Calculated properties

Q: What does optB86b-vdW give for MgBe2SeS2 (#9)?
A: The volume is 17.9 Å³/atom.

Experimentally, SiSe2 (Ibam) has a volume of 28.28 Å³/atom (diffraction).
Q: What does r2SCAN give for silicon diselenide (#20)?
A: The volume is 28.7 Å³/atom.

Task: estimate the HSE06 result for Sc2AlInO6 (P21/c).
Answer: volume 10.5 Å³/atom

Q: What does GFN1-xTB (tight binding) give for germanium carbide (#187) (-3% biaxial strain in the (0001) plane)?
A: The volume is 12.1 Å³/atom.